Relaxed structures from a DFT study of Se on O's site in MoO3 (Pnma)

They can include metastable forms and reference structures, such as a clean host or a free molecule. Learned potentials proposed many of the starting structures, and made any amorphous part.

A periodic cell (Mo64O191Se, charge +4), relaxed in r2SCAN+rVV10:
256
Lattice="0 0 -15.6142 13.7642 0 -7.8071 0 -14.7136 -7.8071" pbc="T T T"
Mo 12.313 -11.95 -27.644
O 10.66 -11.953 -27.47
O 8.16 -13.768 -27.403
O 12.858 -13.795 -27.36
O 12.851 -10.13 -27.355
Mo 8.386 -13.734 -25.686
Mo 8.389 -10.048 -25.683
O 10.039 -13.808 -25.51
O 12.529 -11.971 -25.472
O 10.044 -10.042 -25.547
O 12.544 -8.303 -25.462
O 6.123 -13.756 -25.36
O 7.888 -11.909 -25.373
Mo 12.313 -11.965 -23.742
Mo 12.311 -8.31 -23.737
Mo 12.274 -4.673 -23.723
O 10.656 -11.95 -23.564
O 10.656 -8.277 -23.575
O 10.618 -4.652 -23.575
O 8.188 -13.822 -23.488
O 8.156 -10.058 -23.503
O 8.097 -6.396 -23.506
O 12.853 -13.795 -23.421
O 5.854 -11.903 -23.365
O 12.855 -10.138 -23.424
O 12.844 -6.475 -23.417
O 12.782 -2.801 -23.408
Se 3.632 -14.088 -23.29
Mo 0.952 -13.809 -23.156
Mo 8.382 -13.731 -21.762
Mo 8.38 -10.04 -21.777
Mo 8.322 -6.394 -21.781
O 10.032 -13.816 -21.569
O 10.032 -10.044 -21.606
O 9.975 -6.405 -21.612
O 12.532 -4.625 -21.559
O 9.961 -2.766 -21.611
O 12.486 -0.904 -21.583
O 1.245 -13.824 -21.474
O 6.118 -13.758 -21.497
O 3.881 -12.086 -21.477
O 12.529 -11.968 -21.54
O 7.866 -11.913 -21.48
O 5.977 -10.091 -21.465
O 12.547 -8.303 -21.547
O 7.799 -8.236 -21.462
O 5.939 -6.404 -21.468
O 7.758 -4.565 -21.472
O 1.215 -10.128 -21.421
O 3.772 -8.254 -21.326
Mo 5.529 -11.911 -21.169
Mo 5.426 -8.239 -21.159
Mo 12.313 -11.958 -19.82
Mo 12.329 -8.284 -19.823
Mo 12.322 -4.615 -19.83
Mo 12.302 -0.928 -19.833
O 10.674 -8.259 -19.653
O 10.668 -4.619 -19.658
O 8.137 -13.779 -19.603
O 10.657 -11.946 -19.644
O 8.105 -10.099 -19.609
O 8.088 -6.398 -19.586
O 8.118 -2.769 -19.574
O 10.649 -0.921 -19.65
O 12.845 -13.794 -19.478
O 0.897 -11.98 -19.546
O 12.858 -10.127 -19.495
O 0.927 -8.293 -19.52
O 12.87 -6.443 -19.515
O 12.844 -2.754 -19.544
O 3.065 -13.834 -19.426
O 5.643 -11.956 -19.446
O 3.103 -10.166 -19.422
O 5.65 -8.26 -19.435
O 3.111 -6.45 -19.363
O 5.649 -4.584 -19.407
Mo 1.416 -13.802 -19.168
Mo 1.449 -10.134 -19.216
Mo 1.454 -6.451 -19.201
Mo 8.33 -13.78 -17.869
Mo 8.325 -10.103 -17.881
Mo 8.323 -6.441 -17.865
Mo 8.389 -2.798 -17.862
O 9.982 -13.796 -17.669
O 9.979 -10.078 -17.722
O 9.977 -6.435 -17.707
O 10.043 -2.784 -17.726
O 12.532 -0.911 -17.662
O 5.968 -13.799 -17.571
O 12.491 -11.959 -17.581
O 7.794 -11.948 -17.569
O 5.957 -10.128 -17.564
O 7.779 -8.268 -17.569
O 12.549 -8.269 -17.629
O 12.548 -4.581 -17.649
O 5.849 -2.718 -17.578
O 7.757 -0.921 -17.624
O 1.251 -13.795 -17.451
O 1.249 -10.152 -17.493
O 1.227 -6.462 -17.477
O 5.938 -6.441 -17.544
O 7.784 -4.576 -17.535
O 1.16 -2.756 -17.458
O 3.777 -11.975 -17.419
O 3.758 -8.318 -17.427
O 3.746 -4.653 -17.402
Mo 5.411 -8.308 -17.254
Mo 5.402 -4.647 -17.263
Mo 5.699 -0.911 -17.292
Mo 5.43 -11.963 -17.235
O 3.879 -0.414 -16.918
Mo 12.172 -11.848 -15.881
Mo 12.307 -8.222 -15.91
Mo 12.323 -4.572 -15.925
Mo 12.32 -0.913 -15.933
O 10.517 -11.846 -15.778
O 10.651 -8.235 -15.759
O 10.666 -4.578 -15.756
O 10.664 -0.929 -15.758
O 8.067 -13.81 -15.699
O 8.1 -10.105 -15.695
O 8.087 -6.43 -15.69
O 8.129 -2.701 -15.686
O 12.79 -13.799 -15.618
O 0.903 -11.969 -15.591
O 12.828 -10.105 -15.601
O 0.917 -8.31 -15.609
O 12.858 -6.413 -15.61
O 0.905 -4.636 -15.613
O 12.869 -2.743 -15.616
O 0.877 -0.943 -15.607
O 5.997 -0.943 -15.605
O 5.642 -11.971 -15.511
O 3.108 -10.149 -15.455
O 5.632 -8.289 -15.53
O 3.111 -6.486 -15.46
O 5.654 -4.553 -15.539
O 3.079 -2.767 -15.486
O 3.102 -13.779 -15.418
Mo 1.445 -13.792 -15.258
Mo 1.453 -10.142 -15.28
Mo 1.454 -6.489 -15.3
Mo 1.418 -2.835 -15.322
O 3.927 -0.496 -14.122
Mo 8.322 -13.793 -13.979
Mo 8.326 -10.114 -13.971
Mo 8.329 -6.453 -13.967
Mo 8.366 -2.794 -13.954
O 9.984 -13.798 -13.853
O 12.514 -11.983 -13.784
O 9.982 -10.097 -13.804
O 12.558 -8.27 -13.752
O 9.983 -6.438 -13.818
O 10.015 -2.761 -13.799
O 7.795 -11.955 -13.663
O 7.787 -8.268 -13.661
O 5.935 -6.433 -13.677
O 7.784 -4.574 -13.688
O 12.559 -4.581 -13.742
O 5.863 -2.705 -13.678
O 12.532 -0.911 -13.734
O 5.952 -13.796 -13.62
O 1.24 -10.139 -13.552
O 5.962 -10.117 -13.649
O 1.226 -6.461 -13.578
O 1.185 -2.761 -13.605
O 7.702 -0.917 -13.602
O 1.215 -13.795 -13.53
O 3.772 -11.948 -13.477
O 3.757 -8.311 -13.494
O 3.745 -4.638 -13.531
Mo 5.4 -4.638 -13.373
Mo 5.66 -0.898 -13.41
Mo 5.428 -11.948 -13.335
Mo 5.413 -8.292 -13.349
Mo 12.329 -8.264 -12.024
Mo 12.326 -4.593 -12.019
Mo 12.311 -0.916 -12.014
O 10.674 -8.243 -11.87
O 10.669 -4.603 -11.868
O 8.124 -10.085 -11.786
O 8.085 -6.392 -11.804
O 8.076 -2.748 -11.82
O 10.653 -0.926 -11.84
O 0.909 -11.971 -11.662
O 0.934 -8.287 -11.681
O 12.871 -6.437 -11.715
O 0.926 -4.588 -11.711
O 5.642 -4.568 -11.658
O 12.85 -2.755 -11.692
O 3.088 -2.661 -11.656
O 0.867 -0.907 -11.727
O 5.436 -0.851 -11.737
O 5.675 -11.949 -11.608
O 5.656 -8.248 -11.629
O 3.109 -6.429 -11.563
O 3.095 -13.824 -11.549
O 3.107 -10.146 -11.502
Mo 1.44 -13.8 -11.385
Mo 1.448 -10.117 -11.375
Mo 1.454 -6.429 -11.392
Mo 1.438 -2.744 -11.41
Mo 8.322 -6.399 -10.076
Mo 8.306 -2.746 -10.083
O 9.975 -6.404 -9.924
O 9.96 -2.772 -9.928
O 5.97 -10.077 -9.779
O 7.803 -8.234 -9.764
O 7.76 -4.564 -9.76
O 12.524 -4.626 -9.827
O 5.942 -2.712 -9.789
O 7.756 -0.907 -9.798
O 12.476 -0.931 -9.785
O 1.236 -6.418 -9.666
O 5.943 -6.395 -9.75
O 1.267 -2.732 -9.684
O 1.262 -13.813 -9.619
O 1.2 -10.137 -9.643
O 3.773 -8.241 -9.602
O 3.762 -4.55 -9.638
O 3.78 -0.885 -9.574
O 3.869 -12.094 -9.491
Mo 5.543 -11.896 -9.459
Mo 5.429 -8.227 -9.448
Mo 5.413 -4.557 -9.442
Mo 5.433 -0.9 -9.382
Mo 12.177 -1.039 -8.082
O 10.521 -1.019 -7.968
O 8.082 -2.717 -7.895
O 1.031 -11.994 -7.79
O 0.936 -8.25 -7.805
O 0.926 -4.57 -7.799
O 0.914 -0.908 -7.782
O 3.136 -10.073 -7.659
O 5.665 -8.258 -7.725
O 5.617 -4.53 -7.716
O 5.648 -0.91 -7.666
O 3.128 -6.382 -7.65
O 3.115 -2.736 -7.645
Mo 1.478 -10.046 -7.52
Mo 1.471 -6.391 -7.493
Mo 1.46 -2.737 -7.472
Mo 8.306 -2.737 -6.169
O 1.238 -6.421 -5.771
O 5.943 -2.719 -5.788
O 7.771 -0.905 -5.813
O 3.757 -4.557 -5.668
O 1.25 -2.741 -5.743
O 3.745 -0.905 -5.726
Mo 5.413 -4.574 -5.522
Mo 5.39 -0.899 -5.511
O 0.939 -4.592 -3.877
O 0.886 -0.911 -3.862
O 3.102 -2.676 -3.655
O 5.497 -0.865 -3.739
Mo 1.437 -2.758 -3.567

A periodic cell (Mo64O191Se, charge -1, atomic moments summing to 0.9 μB), relaxed in r2SCAN+rVV10:
256
Lattice="0 0 -15.6142 13.7642 0 -7.8071 0 -14.7136 -7.8071" pbc="T T T"
Mo 12.255 -11.952 -27.634
O 8.117 -13.793 -27.415
O 10.6 -11.939 -27.447
O 12.766 -13.794 -27.315
O 12.798 -10.113 -27.337
Mo 8.336 -13.794 -25.691
Mo 8.343 -10.096 -25.691
O 9.993 -13.794 -25.514
O 12.503 -11.948 -25.459
O 10.001 -10.089 -25.52
O 12.51 -8.277 -25.464
O 6.013 -13.794 -25.361
O 7.826 -11.945 -25.392
Mo 12.287 -11.955 -23.733
Mo 12.289 -8.281 -23.738
Mo 12.258 -4.62 -23.742
O 10.63 -11.949 -23.564
O 10.632 -8.272 -23.57
O 10.601 -4.638 -23.578
O 8.121 -13.794 -23.51
O 8.126 -10.105 -23.512
O 8.097 -6.428 -23.514
O 12.818 -13.795 -23.433
O 5.691 -11.922 -23.369
O 12.822 -10.116 -23.43
O 12.822 -6.446 -23.431
O 12.75 -2.783 -23.431
Se 3.351 -13.793 -23.292
Mo 1.176 -13.794 -23.082
Mo 8.338 -13.794 -21.785
Mo 8.337 -10.1 -21.786
Mo 8.316 -6.43 -21.787
Mo 8.311 -2.763 -21.786
O 9.994 -13.794 -21.613
O 12.503 -11.953 -21.562
O 9.995 -10.094 -21.61
O 12.508 -8.274 -21.562
O 9.974 -6.427 -21.619
O 12.493 -4.611 -21.563
O 9.969 -2.78 -21.619
O 12.444 -0.922 -21.558
O 5.993 -13.794 -21.461
O 7.819 -11.95 -21.486
O 6.018 -10.103 -21.453
O 7.802 -8.268 -21.482
O 5.962 -6.438 -21.469
O 7.778 -4.598 -21.479
O 1.155 -10.118 -21.385
O 3.766 -8.303 -21.353
O 0.998 -13.794 -21.344
O 3.831 -11.889 -21.301
Mo 5.495 -11.934 -21.166
Mo 5.424 -8.27 -21.191
Mo 12.264 -11.95 -19.838
Mo 12.28 -8.272 -19.836
Mo 12.278 -4.601 -19.836
Mo 12.254 -0.923 -19.828
O 10.605 -11.944 -19.684
O 10.622 -8.265 -19.675
O 10.622 -4.613 -19.664
O 8.109 -13.794 -19.604
O 8.103 -10.115 -19.607
O 8.094 -6.441 -19.61
O 8.117 -2.771 -19.608
O 10.599 -0.935 -19.642
O 3.031 -13.796 -19.458
O 12.777 -13.795 -19.533
O 0.848 -11.951 -19.512
O 12.801 -10.112 -19.533
O 0.873 -8.276 -19.521
O 12.819 -6.437 -19.53
O 5.634 -4.609 -19.451
O 12.796 -2.762 -19.531
O 5.702 -11.957 -19.427
O 3.057 -10.124 -19.386
O 5.633 -8.274 -19.449
O 3.07 -6.438 -19.388
Mo 1.38 -13.795 -19.232
Mo 1.401 -10.117 -19.22
Mo 1.413 -6.437 -19.222
Mo 8.318 -13.794 -17.876
Mo 8.313 -10.114 -17.88
Mo 8.32 -6.446 -17.885
Mo 8.343 -2.778 -17.885
O 9.976 -13.794 -17.702
O 12.435 -11.934 -17.66
O 9.97 -10.096 -17.711
O 12.489 -8.263 -17.66
O 9.978 -6.449 -17.721
O 12.509 -4.599 -17.658
O 10.001 -2.786 -17.714
O 12.502 -0.927 -17.653
O 7.797 -11.954 -17.571
O 5.963 -10.116 -17.553
O 7.78 -8.279 -17.579
O 5.963 -6.439 -17.56
O 7.809 -4.612 -17.576
O 6.029 -2.784 -17.579
O 7.826 -0.929 -17.585
O 1.203 -13.795 -17.496
O 5.979 -13.794 -17.544
O 3.766 -11.972 -17.457
O 1.185 -10.113 -17.489
O 1.192 -6.434 -17.493
O 1.159 -2.757 -17.496
O 3.837 -0.991 -17.483
O 3.752 -8.279 -17.436
O 3.768 -4.572 -17.43
Mo 5.423 -11.957 -17.282
Mo 5.412 -8.279 -17.286
Mo 5.428 -4.603 -17.287
Mo 5.5 -0.946 -17.316
Mo 12.207 -11.927 -15.936
Mo 12.258 -8.256 -15.934
Mo 12.288 -4.595 -15.931
Mo 12.287 -0.921 -15.927
O 10.55 -11.906 -15.759
O 10.601 -8.238 -15.769
O 10.632 -4.604 -15.763
O 10.63 -0.926 -15.758
O 8.093 -13.793 -15.702
O 8.089 -10.109 -15.704
O 8.097 -6.446 -15.706
O 8.126 -2.768 -15.705
O 12.682 -13.794 -15.646
O 0.88 -11.957 -15.621
O 12.751 -10.093 -15.623
O 0.888 -8.275 -15.619
O 12.822 -6.43 -15.623
O 0.862 -4.595 -15.621
O 12.822 -2.759 -15.623
O 5.691 -0.955 -15.562
O 0.731 -0.95 -15.621
O 3.078 -13.794 -15.48
O 5.626 -11.953 -15.535
O 3.076 -10.129 -15.481
O 5.631 -8.275 -15.545
O 3.07 -6.419 -15.484
O 5.653 -4.591 -15.546
O 3.011 -2.686 -15.486
Mo 1.421 -13.795 -15.316
Mo 1.419 -10.117 -15.32
Mo 1.413 -6.431 -15.319
Mo 1.357 -2.747 -15.31
Mo 8.317 -13.794 -13.978
Mo 8.311 -10.111 -13.979
Mo 8.317 -6.445 -13.98
Mo 8.337 -2.775 -13.979
O 9.976 -13.794 -13.813
O 9.969 -10.094 -13.811
O 12.493 -8.265 -13.756
O 9.974 -6.448 -13.811
O 12.509 -4.602 -13.755
O 9.995 -2.781 -13.803
O 12.503 -0.923 -13.756
O 5.979 -13.794 -13.656
O 7.797 -11.952 -13.677
O 12.444 -11.953 -13.75
O 5.963 -10.112 -13.654
O 7.778 -8.276 -13.672
O 5.961 -6.436 -13.662
O 7.803 -4.606 -13.675
O 7.819 -0.925 -13.679
O 1.2 -13.795 -13.587
O 1.189 -10.117 -13.593
O 1.192 -6.432 -13.591
O 1.153 -2.757 -13.578
O 6.019 -2.771 -13.646
O 3.76 -11.972 -13.499
O 3.752 -8.279 -13.533
O 3.766 -4.567 -13.545
O 3.832 -0.986 -13.494
Mo 5.423 -11.957 -13.389
Mo 5.412 -8.278 -13.384
Mo 5.425 -4.602 -13.384
Mo 5.496 -0.939 -13.358
Mo 12.279 -8.274 -12.028
Mo 12.28 -4.604 -12.03
Mo 12.264 -0.926 -12.032
O 10.623 -8.262 -11.855
O 10.623 -4.612 -11.869
O 10.605 -0.934 -11.878
O 8.117 -10.102 -11.8
O 8.094 -6.433 -11.803
O 8.103 -2.759 -11.801
O 0.846 -11.953 -11.718
O 5.69 -11.953 -11.652
O 0.871 -8.275 -11.72
O 12.821 -6.438 -11.723
O 0.872 -4.599 -11.714
O 12.802 -2.764 -11.726
O 0.846 -0.925 -11.706
O 3.053 -10.119 -11.575
O 5.634 -8.268 -11.643
O 3.069 -6.437 -11.581
O 5.634 -4.602 -11.641
O 3.055 -2.75 -11.578
O 5.702 -0.921 -11.619
O 3.033 -13.793 -11.477
Mo 1.367 -13.794 -11.394
Mo 1.396 -10.118 -11.414
Mo 1.412 -6.439 -11.415
Mo 1.4 -2.758 -11.412
Mo 8.319 -6.428 -10.077
Mo 8.313 -2.761 -10.073
O 9.977 -6.426 -9.914
O 12.49 -4.613 -9.853
O 9.971 -2.779 -9.904
O 12.435 -0.941 -9.853
O 6.03 -10.091 -9.77
O 7.809 -8.262 -9.769
O 5.963 -6.435 -9.752
O 7.78 -4.595 -9.772
O 7.797 -0.92 -9.764
O 1.058 -13.794 -9.688
O 3.837 -11.883 -9.675
O 1.159 -10.117 -9.689
O 1.191 -6.443 -9.687
O 1.183 -2.762 -9.682
O 5.964 -2.759 -9.746
O 3.768 -8.304 -9.622
O 3.752 -4.593 -9.629
O 3.766 -0.904 -9.648
Mo 5.5 -11.926 -9.509
Mo 5.428 -8.27 -9.48
Mo 5.412 -4.594 -9.479
Mo 5.423 -0.917 -9.474
Mo 12.206 -0.948 -8.129
O 10.55 -0.968 -7.954
O 8.089 -2.765 -7.897
O 0.731 -11.925 -7.815
O 0.862 -8.281 -7.814
O 0.887 -4.601 -7.812
O 0.88 -0.919 -7.813
O 3.011 -10.188 -7.681
O 5.652 -8.285 -7.739
O 3.07 -6.455 -7.68
O 5.63 -4.601 -7.738
O 3.076 -2.745 -7.673
O 5.627 -0.924 -7.728
Mo 1.357 -10.128 -7.503
Mo 1.413 -6.444 -7.512
Mo 1.419 -2.759 -7.512
O 7.797 -0.922 -5.87
O 1.194 -6.444 -5.784
O 1.188 -2.759 -5.785
O 5.963 -2.762 -5.847
O 3.752 -4.597 -5.726
O 3.76 -0.9 -5.692
Mo 5.412 -4.595 -5.577
Mo 5.423 -0.915 -5.582
O 0.872 -4.601 -3.912
O 0.846 -0.923 -3.911
O 3.053 -2.754 -3.767
O 5.69 -0.923 -3.845
Mo 1.397 -2.757 -3.606

A periodic cell (Mo64O191Se, charge +1, atomic moments summing to 0.7 μB), relaxed in r2SCAN+rVV10 with forces of up to 0.25 eV/Å left:
256
Lattice="0 0 -15.6142 13.7642 0 -7.8071 0 -14.7136 -7.8071" pbc="T T T"
Mo 12.278 -11.95 -27.629
O 8.132 -13.793 -27.405
O 10.623 -11.945 -27.444
O 12.825 -13.794 -27.333
O 12.819 -10.119 -27.333
Mo 8.359 -13.794 -25.683
Mo 8.354 -10.095 -25.682
O 10.016 -13.794 -25.513
O 12.521 -11.961 -25.454
O 10.011 -10.086 -25.521
O 12.527 -8.286 -25.455
O 6.048 -13.794 -25.374
O 7.833 -11.943 -25.382
Mo 12.301 -11.959 -23.727
Mo 12.302 -8.293 -23.729
Mo 12.262 -4.64 -23.728
O 10.644 -11.948 -23.56
O 10.645 -8.279 -23.565
O 10.604 -4.652 -23.572
O 8.144 -13.794 -23.501
O 8.125 -10.106 -23.503
O 8.092 -6.432 -23.504
O 12.835 -13.794 -23.414
O 5.733 -11.943 -23.362
O 12.842 -10.124 -23.418
O 12.835 -6.456 -23.417
O 12.748 -2.793 -23.414
Se 3.357 -13.793 -23.309
Mo 1.081 -13.793 -23.102
Mo 8.355 -13.794 -21.775
Mo 8.344 -10.1 -21.777
Mo 8.317 -6.432 -21.778
Mo 8.319 -2.763 -21.778
O 10.011 -13.794 -21.603
O 10 -10.093 -21.609
O 12.525 -8.282 -21.55
O 9.973 -6.438 -21.612
O 12.509 -4.616 -21.553
O 9.976 -2.781 -21.613
O 12.464 -0.908 -21.556
O 6.031 -13.794 -21.468
O 12.521 -11.962 -21.549
O 7.816 -11.949 -21.469
O 5.985 -10.117 -21.464
O 7.789 -8.273 -21.47
O 5.945 -6.439 -21.47
O 7.776 -4.599 -21.469
O 1.159 -13.794 -21.396
O 1.161 -10.123 -21.378
O 3.847 -12.008 -21.346
O 3.771 -8.301 -21.342
Mo 5.426 -8.273 -21.165
Mo 5.515 -11.947 -21.14
Mo 12.284 -11.955 -19.827
Mo 12.297 -8.276 -19.826
Mo 12.295 -4.604 -19.826
Mo 12.277 -0.924 -19.822
O 10.625 -11.948 -19.677
O 10.64 -8.269 -19.666
O 10.639 -4.614 -19.658
O 8.117 -13.793 -19.596
O 8.101 -10.113 -19.601
O 8.089 -6.44 -19.601
O 8.119 -2.773 -19.598
O 10.623 -0.928 -19.637
O 12.812 -13.794 -19.493
O 0.868 -11.967 -19.51
O 12.823 -10.117 -19.518
O 0.897 -8.282 -19.509
O 12.837 -6.437 -19.518
O 12.818 -2.755 -19.526
O 3.039 -13.793 -19.386
O 5.686 -11.957 -19.418
O 3.074 -10.148 -19.392
O 5.641 -8.281 -19.439
O 3.086 -6.44 -19.371
O 5.647 -4.603 -19.434
Mo 1.387 -13.794 -19.155
Mo 1.419 -10.123 -19.207
Mo 1.429 -6.439 -19.204
Mo 8.328 -13.794 -17.868
Mo 8.318 -10.114 -17.873
Mo 8.319 -6.445 -17.875
Mo 8.353 -2.779 -17.875
O 9.985 -13.794 -17.697
O 9.974 -10.098 -17.708
O 9.976 -6.441 -17.717
O 10.011 -2.788 -17.715
O 5.971 -13.794 -17.553
O 7.792 -11.954 -17.563
O 12.444 -11.926 -17.642
O 5.957 -10.121 -17.559
O 7.775 -8.279 -17.567
O 12.501 -8.258 -17.644
O 5.947 -6.441 -17.562
O 7.798 -4.608 -17.564
O 12.527 -4.589 -17.648
O 5.996 -2.772 -17.582
O 7.832 -0.93 -17.575
O 12.521 -0.914 -17.647
O 1.212 -10.129 -17.479
O 1.207 -6.439 -17.478
O 1.165 -2.755 -17.474
O 1.207 -13.794 -17.435
O 3.78 -11.97 -17.42
O 3.762 -8.291 -17.426
O 3.773 -4.58 -17.411
O 3.852 -0.874 -17.436
Mo 5.418 -8.284 -17.256
Mo 5.43 -4.606 -17.258
Mo 5.527 -0.939 -17.284
Mo 5.435 -11.959 -17.242
Mo 12.207 -11.896 -15.924
Mo 12.262 -8.235 -15.921
Mo 12.302 -4.582 -15.922
Mo 12.301 -0.916 -15.92
O 10.604 -8.223 -15.763
O 10.645 -4.596 -15.758
O 10.644 -0.927 -15.754
O 8.096 -13.793 -15.694
O 12.751 -13.794 -15.656
O 10.551 -11.919 -15.748
O 8.093 -10.11 -15.695
O 8.092 -6.442 -15.697
O 8.125 -2.767 -15.696
O 0.897 -11.961 -15.591
O 12.748 -10.082 -15.606
O 0.905 -8.284 -15.605
O 12.835 -6.419 -15.61
O 0.881 -4.6 -15.606
O 12.842 -2.75 -15.611
O 0.716 -0.955 -15.607
O 5.733 -0.931 -15.554
O 5.651 -11.956 -15.515
O 3.092 -10.129 -15.46
O 5.638 -8.279 -15.531
O 3.087 -6.434 -15.468
O 5.662 -4.587 -15.534
O 3.019 -2.669 -15.474
O 3.087 -13.793 -15.43
Mo 1.43 -13.794 -15.269
Mo 1.435 -10.122 -15.293
Mo 1.43 -6.443 -15.302
Mo 1.365 -2.763 -15.297
Mo 8.327 -13.794 -13.97
Mo 8.319 -10.111 -13.97
Mo 8.317 -6.442 -13.971
Mo 8.344 -2.774 -13.97
O 9.985 -13.794 -13.809
O 9.976 -10.094 -13.805
O 9.973 -6.437 -13.805
O 10 -2.781 -13.803
O 5.971 -13.794 -13.658
O 7.796 -11.952 -13.662
O 12.465 -11.966 -13.749
O 5.96 -10.114 -13.658
O 7.776 -8.274 -13.662
O 12.51 -8.259 -13.745
O 5.945 -6.435 -13.663
O 7.79 -4.601 -13.663
O 12.526 -4.593 -13.743
O 5.985 -2.757 -13.657
O 7.815 -0.925 -13.661
O 12.521 -0.913 -13.742
O 1.212 -10.123 -13.566
O 1.208 -6.438 -13.577
O 1.159 -2.75 -13.569
O 1.197 -13.794 -13.542
O 3.778 -11.958 -13.489
O 3.762 -8.285 -13.512
O 3.771 -4.573 -13.534
O 3.847 -0.865 -13.538
Mo 5.437 -11.956 -13.353
Mo 5.42 -8.279 -13.352
Mo 5.426 -4.6 -13.357
Mo 5.514 -0.927 -13.332
Mo 12.296 -8.27 -12.018
Mo 12.298 -4.598 -12.018
Mo 12.284 -0.92 -12.02
O 10.64 -8.26 -11.851
O 10.641 -4.607 -11.86
O 10.625 -0.928 -11.87
O 8.119 -10.1 -11.79
O 8.089 -6.433 -11.793
O 8.101 -2.761 -11.794
O 0.874 -11.962 -11.684
O 0.895 -8.277 -11.7
O 12.838 -6.437 -11.71
O 0.896 -4.593 -11.702
O 12.824 -2.757 -11.711
O 0.868 -0.907 -11.702
O 5.696 -11.955 -11.631
O 5.647 -8.272 -11.627
O 3.086 -6.434 -11.564
O 5.641 -4.593 -11.632
O 3.073 -2.728 -11.583
O 5.685 -0.918 -11.61
O 3.068 -13.793 -11.546
O 3.076 -10.131 -11.534
Mo 1.411 -13.793 -11.388
Mo 1.417 -10.116 -11.39
Mo 1.428 -6.435 -11.397
Mo 1.418 -2.752 -11.399
Mo 8.319 -6.429 -10.068
Mo 8.318 -2.761 -10.067
O 9.976 -6.434 -9.91
O 9.974 -2.777 -9.902
O 5.996 -10.102 -9.775
O 7.797 -8.266 -9.757
O 5.947 -6.434 -9.755
O 7.775 -4.595 -9.76
O 12.502 -4.617 -9.837
O 5.957 -2.753 -9.751
O 7.792 -0.92 -9.755
O 12.444 -0.948 -9.835
O 1.165 -10.118 -9.668
O 1.207 -6.435 -9.671
O 1.21 -2.745 -9.671
O 1.203 -13.793 -9.639
O 3.852 -12 -9.63
O 3.772 -8.293 -9.604
O 3.762 -4.585 -9.618
O 3.78 -0.904 -9.612
Mo 5.527 -11.935 -9.477
Mo 5.43 -8.268 -9.451
Mo 5.418 -4.59 -9.449
Mo 5.435 -0.915 -9.434
Mo 12.207 -0.979 -8.117
O 8.093 -2.763 -7.889
O 10.551 -0.956 -7.942
O 0.716 -11.919 -7.801
O 0.881 -8.274 -7.8
O 0.905 -4.59 -7.798
O 0.897 -0.914 -7.784
O 3.019 -10.204 -7.67
O 5.662 -8.288 -7.727
O 3.087 -6.439 -7.661
O 5.638 -4.595 -7.723
O 3.092 -2.745 -7.652
O 5.651 -0.918 -7.707
Mo 1.365 -10.111 -7.491
Mo 1.43 -6.431 -7.495
Mo 1.435 -2.752 -7.485
O 5.96 -2.759 -5.85
O 7.796 -0.921 -5.855
O 1.208 -6.437 -5.769
O 1.212 -2.75 -5.758
O 3.762 -4.587 -5.704
O 3.778 -0.915 -5.681
Mo 5.42 -4.594 -5.545
Mo 5.437 -0.918 -5.546
O 0.896 -4.597 -3.892
O 0.874 -0.911 -3.875
O 5.696 -0.919 -3.823
O 3.076 -2.741 -3.725
Mo 1.417 -2.757 -3.582
